Calculated properties

V4Zn5 (I4/mmm), -1.6% biaxial strain in the (001) plane by PBEsol -> volume 13.3 Å³/atom [measured: unstrained V4Zn5 (I4/mmm): volume = 14.22 Å³/atom (diffraction)]
FeDy2C4 (Ibam) by PBE -> volume 12.9 Å³/atom
NdMo6S8 (R-3) by PET-OMat-S (machine-learned potential) -> volume 18.6 Å³/atom
SnSi6C7 (R3m) by PET-MAD-S 1.6 (machine-learned potential) -> volume 11.2 Å³/atom
AgBiSeTe (R3m) by MACE-MPA-0 (machine-learned potential) -> volume 34.1 Å³/atom
W3Ag (P2/m) by PET-OMAD-S (machine-learned potential) -> volume 15.9 Å³/atom
rock-salt calcium telluride (Fm-3m), +1% strain applied along the [001] axis by WC -> volume 31.4 Å³/atom [measured: unstrained CaTe (Fm-3m): volume = 31.93 Å³/atom (diffraction)]
Sn3As4 (P63/m) by PET-MAD-S 1.6 (machine-learned potential) -> volume 33.0 Å³/atom
ordered Al0.5Ga0.5As (Cc) by GFN1-xTB (tight binding) -> volume 22.8 Å³/atom
Ni3PdFe3Mn (P4mm), -1% strain applied along the [110] axis by PBE -> volume 12.2 Å³/atom
LuTaO4 (lutetium tantalate) (P-4m2), at 10 gigapascals by PET-OMAD-S+D3(BJ) (machine-learned potential) -> volume 10.2 Å³/atom [measured: LuTaO4 (P2/c) at ambient pressure: volume = 11.92 Å³/atom (diffraction)]
Pt3Co3Fe2 (P4mm), +1% strain applied along the [100] axis by PET-OMat-S (machine-learned potential) -> volume 13.0 Å³/atom
B2 TaRu (Pm-3m) by PBEsol -> volume 15.5 Å³/atom [measured: volume = 16.19 Å³/atom (diffraction)]
TaHf2 (P-3m1), at 1 gigapascals by PBE -> volume 21.0 Å³/atom
PtWS2Te2 (P-6m2) by r²SCAN+D3(BJ) -> volume 22.0 Å³/atom
NiFeNb2S2 (Pm) by PET-OMat-S (machine-learned potential) (remark: doubtful: it relaxed to a cell whose proportions differ from the given one's by over 8%) -> volume 14.5 Å³/atom
hexagonal cadmium telluride by PBE -> volume 35.9 Å³/atom [measured: CdTe (F-43m): volume = 34.01 Å³/atom (diffraction)]
Pb2SnCGe2 (P3m1) by PBE -> volume 25.7 Å³/atom
AlIn3Sb2P2 (Cmm2), at 3 GPa by optB86b-vdW -> volume 27.5 Å³/atom
ordered RuGe0.75Si0.25 (R3), -0.75% (0001) biaxial strain by PBEsol -> volume 13.7 Å³/atom
ordered Ge1.5Sn1.5N4 (R-3m) by PET-OMat-S (machine-learned potential) -> volume 11.9 Å³/atom
InSc4N5 (I4/m) by PBEsol -> volume 11.4 Å³/atom
ferruccite (sodium fluoroborate) (Cmcm) by PBEsol -> volume 12.0 Å³/atom [measured: volume = 12.11 Å³/atom (diffraction)]
K2TaCl6 (potassium hexachlorotantalate(IV)) (Fm-3m) by r²SCAN -> volume 26.7 Å³/atom [measured: volume = 27.72 Å³/atom (293 K, diffraction)]